r2SCAN+rVV10 run on orthorhombic SnSe [No. 62], Cl-on-Se substitution (ClSe), 12.5% Cl doping finished: calculated largest spacing between adjacent energy levels near the Fermi level = 0.417 eV, calculated ε(lowest unoccupied) − ε(highest occupied) = 0.000 eV [experimental value: undoped SnSe (orthorhombic layered, Pnma): band gap = 0.98 eV (80 K, optical absorption)]
DFT (LDA) run on monoclinic In3GaSeS3 [No. 6], neutral missing S atom (VS) (next to 3 In), 32-atom host supercell finished: calculated largest spacing between adjacent energy levels near the Fermi level = 1.093 eV, calculated ε(lowest unoccupied) − ε(highest occupied) = 1.093 eV
GW (G0W0 from r2SCAN) run on monoclinic Co3C2Se2O10 [No. 12] finished: calculated largest spacing between adjacent energy levels near the Fermi level = 3.071 eV, calculated ε(lowest unoccupied) − ε(highest occupied) = 3.071 eV
DFT-r2SCAN run on rhombohedral Sc2In2GaN5 [No. 166] finished: calculated largest spacing between adjacent energy levels near the Fermi level = 2.100 eV, calculated ε(lowest unoccupied) − ε(highest occupied) = 2.100 eV
DFT-PBEsol run on Ga2AlSb3 [Cm] finished: calculated largest spacing between adjacent energy levels near the Fermi level = 0.372 eV, calculated ε(lowest unoccupied) − ε(highest occupied) = 0.372 eV
mTASK run on trigonal MgPbSnS3 [No. 156], neutral missing Pb atom (VPb), 24-atom host supercell finished: calculated largest spacing between adjacent energy levels near the Fermi level = 1.018 eV, calculated ε(lowest unoccupied) − ε(highest occupied) = 1.018 eV
DFT-HSE06 run on AlGeP [P3m1], Pb substituting for Ge (next to 1 Al and 3 Ge), 1 in 8 finished: calculated largest spacing between adjacent energy levels near the Fermi level = 0.735 eV, calculated ε(lowest unoccupied) − ε(highest occupied) = 0.735 eV
PBEsol+D3(BJ) run on BeH2O2 [P212121], As substituting for O (site 2 of 2), 1 in 16 (remark: doubtful) finished: calculated largest spacing between adjacent energy levels near the Fermi level = 2.208 eV
PBE0 run on rhombohedral ZnSiO3 [No. 160], N-on-O substitution (NO) (site 1 of 3), 4.76% N doping finished: calculated largest spacing between adjacent energy levels near the Fermi level = 3.590 eV, calculated ε(lowest unoccupied) − ε(highest occupied) = 3.590 eV, total spin moment per cell = 1 μ_B, highest spin moment of any atom = 0.590 μ_B
RS-DDH run on orthorhombic Pb6Se5Te [No. 47], neutral Te-on-Se antisite defect (TeSe) (site 3 of 3), 24-atom host supercell finished: calculated largest spacing between adjacent energy levels near the Fermi level = 0.509 eV, calculated ε(lowest unoccupied) − ε(highest occupied) = 0.509 eV
DFT-PBEsol run on rhombohedral Rb4CaBr6 [No. 167], neutral missing Rb atom (VRb) (6-fold site), 44-atom host supercell finished: calculated largest spacing between adjacent energy levels near the Fermi level = 4.279 eV, calculated ε(lowest unoccupied) − ε(highest occupied) = 0.000 eV
HSE06+D3(BJ) run on triclinic In7GaSe4S4 [No. 1], Te-on-Se substitution (TeSe) (site 1 of 4), 1-in-8 replacement finished: calculated largest spacing between adjacent energy levels near the Fermi level = 1.434 eV, calculated ε(lowest unoccupied) − ε(highest occupied) = 1.434 eV
WC run on wurtzite-stannite MgCu2SiSe4, Cd-on-Si substitution (CdSi), 1-in-4 replacement finished: calculated largest spacing between adjacent energy levels near the Fermi level = 1.010 eV, calculated ε(lowest unoccupied) − ε(highest occupied) = 0.000 eV
DFT-HSE06 run on chalcopyrite CdSiAs2 [No. 122], Se-on-As substitution (SeAs), 1-in-16 replacement (remark: doubtful: a missing or small moment may come from starting with too little spin, or none) finished: calculated largest spacing between adjacent energy levels near the Fermi level = 1.093 eV, calculated ε(lowest unoccupied) − ε(highest occupied) = 0.000 eV [experimental value: undoped CdSiAs2 (I-42d): band gap = 1.6 eV]
r2SCAN+D3(BJ)-ATM run on β-GaS [No. 194], Hf-on-Ga substitution (HfGa), 1-in-16 replacement finished: calculated largest spacing between adjacent energy levels near the Fermi level = 1.239 eV, calculated ε(lowest unoccupied) − ε(highest occupied) = 0.000 eV [experimental value: undoped GaS (P63/mmc): band gap = 2.5 eV]
B3PW91 run on triclinic AgCN4H4 [No. 2] finished: calculated largest spacing between adjacent energy levels near the Fermi level = 4.396 eV, calculated ε(lowest unoccupied) − ε(highest occupied) = 4.396 eV
r2SCAN+rVV10 run on scheelite-type YVO4, S-on-O substitution (S(O)), 1-in-16 replacement finished: calculated largest spacing between adjacent energy levels near the Fermi level = 1.872 eV, calculated ε(lowest unoccupied) − ε(highest occupied) = 1.872 eV [experimental value: undoped YVO4 (zircon, I41/amd): band gap = 3.8 eV (single crystal, optical absorption and reflectance)]
DFT-HSE06 run on orthorhombic Ca2SnSe4 [No. 65], neutral missing Se atom (VSe) (4-fold site), 28-atom host supercell (remark: doubtful) finished: calculated largest spacing between adjacent energy levels near the Fermi level = 0.907 eV
revM11 run on Ag2BiAlS4 [Pmn21], P substituting for S (site 1 of 3), 6.25% P (remark: doubtful: a hybrid seldom loses a moment, so this one has probably kept a false state from its start) finished: calculated largest spacing between adjacent energy levels near the Fermi level = 3.732 eV, calculated ε(lowest unoccupied) − ε(highest occupied) = 0.000 eV, total spin moment per cell = 0.000 μ_B, highest spin moment of any atom = 0.000 μ_B
rVV10 run on HfS3 [P21/m], Te substituting for Hf, 1 in 8 finished: calculated largest spacing between adjacent energy levels near the Fermi level = 1.136 eV, calculated ε(lowest unoccupied) − ε(highest occupied) = 1.136 eV [experimental value: undoped HfS3 (ZrSe3 type, P21/m): optical gap = 2.8 eV (optical absorption)]
N12 run on CuPN2 [I-42d] finished: calculated largest spacing between adjacent energy levels near the Fermi level = 2.064 eV, calculated ε(lowest unoccupied) − ε(highest occupied) = 2.064 eV
DFT-HSE06 run on tetragonal Nb2Si25C27 [No. 119], intermediate pair (remark: doubtful: the moment doesn't fit the electron count, so bands are partly filled on this k-mesh) finished: calculated largest spacing between adjacent energy levels near the Fermi level = 2.170 eV, calculated ε(lowest unoccupied) − ε(highest occupied) = 0.000 eV, total spin moment per cell = 1.25 μ_B, highest spin moment of any atom = 0.423 μ_B
DFT-HSE06 run on orthorhombic CaHfO3 [No. 63], Na-on-Ca substitution (NaCa) (4-fold site), 1-in-8 replacement finished: calculated largest spacing between adjacent energy levels near the Fermi level = 5.646 eV, calculated ε(lowest unoccupied) − ε(highest occupied) = 0.000 eV
HISS run on W3MoS4Te4, two-dimensional crystal finished: calculated largest spacing between adjacent energy levels near the Fermi level = 1.925 eV, calculated ε(lowest unoccupied) − ε(highest occupied) = 1.925 eV